DFT results

Crystal; Symmetry; Case; Method; Remark; Result; measured
spinel cadmium gallium oxide; Fd-3m; -; DFT-HSE06; -; computed smallest valence-to-conduction band gap at the same k-point 3.504 eV; band gap 3.5 eV (powder, diffuse reflectance)
trigonal Ga3NPSb; P3m1; -; MACE-MPA-0 (machine-learned potential); -; volume per atom 20.2 A^3/atom; -
LaCuAl3; I4mm; on the lattice of LaAuAl3; DFT-r2SCAN; -; "average nearest-neighbor distance ⟨dNN⟩ 2.655 Å; ⟨dNN⟩ (Cu site, 5-fold coordination) 2.513 Å"; -
In5AlSb6; P3m1; -; PET-OMAD-S (machine-learned potential); -; ΔHf -0.07 eV per atom; -
orthorhombic W2TiMoSe8; Pmm2; applied [010]–[100] shear of +0.75%; DFT-HSE06; -; computed Eg 0.00 eV; -
trigonal Bi4Sb2Se3; P-3m1; -; HSE06+D3; without LO-TO splitting; ω_max(Γ) 162 cm-1; -
orthorhombic ordered Ge0.125Si0.875; Cmm2; -; PET-OMAD-S (machine-learned potential); -; volume per atom 21.4 A^3/atom; -
tetragonal yttrium oxytelluride; I4/mmm; uniaxially strained by -0.8% along [100]; DFT-r2SCAN; -; volume per atom 19.1 A^3/atom; -
monoclinic Ta2Nb2CN; Pm; -; DFT-PBEsol; without LO-TO splitting; ω_max(Γ) 671 cm-1; -
hexagonal BaPt3B2; P6/mmm; -; DFT-PBEsol; -; volume per atom 14.8 A^3/atom; -
Pd5SnSe2; I4/mmm; +3% biaxial strain in the (001) plane, other dimensions held; optB88-vdW; -; DOS near EF (about ±0.2 eV) 0.528 states/eV per atom; -
orthorhombic SrCuO2; -; applied [010]–[001] shear of +2.4%; PET-OMat-S (machine-learned potential); -; minimum optical phonon frequency ω_min at the Γ point (imaginary modes negative) 83.11 cm-1; -
tetragonal ZrTaRu2; P4/mmm; -; DFT-HSE06; -; DOS near EF (about ±0.2 eV) 0.447 states/eV per atom; -
trigonal LiRhSe2; P-3m1; -; DFT-PBEsol; -; volume per atom 17.5 A^3/atom; -
trigonal Mg2CdZn3Se6; P3m1; -; MACE-MPA-0 (machine-learned potential); -; volume per atom 20.5 A^3/atom; -
rhombohedral InGa3AsBi3; R3m; -; DFT-HSE06; -; computed Eg 0.00 eV; -
rhombohedral VGaO2; R-3m; -; DFT-HSE06; doubtful: the cells may be in different spin or electronic states, so their differences needn't come from the stated change; minimum optical phonon frequency ω_min at the Γ point (imaginary modes negative) 62.88 cm-1; -
orthorhombic Al4NAs3; Amm2; (001)-plane biaxial strain: +1.5%; DFT-r2SCAN; -; "lattice constant a 3.840 Å; lattice constant b 7.718 Å; cell parameter along the c axis 10.48 Å; crystallographic density Dx 3.705 g cm⁻³; average nearest-neighbor distance ⟨dNN⟩ 2.197 Å; minimum first-shell distance around N 1.973 Å"; -
trigonal La3SbBi2; P-3m1; -; DFT-HSE06; -; computed Eg 0.00 eV; -
spinel zinc gallium oxide; -; uniaxially strained by -1.5% along [110]; SevenNet-0+D3(BJ) (machine-learned potential); -; "strain energy 1.381 meV/atom; uniaxial normal stress (compression negative) -2.797 GPa"; -
monoclinic tin(IV) oxide; P2_1; -; DFT-HSE06; -; computed smallest valence-to-conduction band gap at the same k-point 3.768 eV; SnO2 (rutile, P42/mnm): band gap 3.59 eV (direct forbidden)
r-BN; R3m; at 1.5 GPa; sX-LDA; -; computed smallest valence-to-conduction band gap at the same k-point 5.907 eV; BN (hexagonal (h-BN), P63/mmc): smallest direct gap 6.4 eV (film, 300 K, photocurrent spectroscopy)
cubic Ra2CdSeO6; Fm-3m; -; DFT-r2SCAN; -; computed Eg 0.24 eV; -
rhombohedral copper trifluoride; R-3c; -; DFT-r2SCAN; -; volume per atom 11.8 A^3/atom; -
PbCd3Te4; Cm; -; r2SCANh; -; computed Eg 1.58 eV; -
monoclinic BaSr3Cu4Sb4; C2/m; -; DFT-HSE06; doubtful; computed smallest valence-to-conduction band gap at the same k-point 0.470 eV; -
orthorhombic In3AlP2As2; Amm2; ε = +1.5% along [001], all other strain components zero; DFT-HSE06; -; minimum optical phonon frequency ω_min at the Γ point (imaginary modes negative) 49.73 cm-1; -
cubic SrLaCuIn; F-43m; at the lattice parameters of SrLaAuIn; vdW-DF; -; "DOS near EF (about ±0.2 eV) 0.805 states/eV per atom; mean Fermi speed 3.801 10⁵ m/s"; -
tetragonal NaAgGa2Te4; I-4; (001) biaxial strain, ε∥ = -2.25%, ε⊥ = 0; DFT-HSE06; -; minimum optical phonon frequency ω_min at the Γ point (imaginary modes negative) 21.73 cm-1; -
orthorhombic Cd2OS; Pnma; -; DFT-r2SCAN; -; volume per atom 18.9 A^3/atom; -
rhombohedral Mg3AlGaSe6; R3m; uniaxially strained by +1.5% along [1-100]; rMS-RPBEl; -; computed smallest valence-to-conduction band gap at the same k-point 0.224 eV; -
RbLi2SbBr6; R-3; -; mBEEF; -; me* 1.18 mₑ; -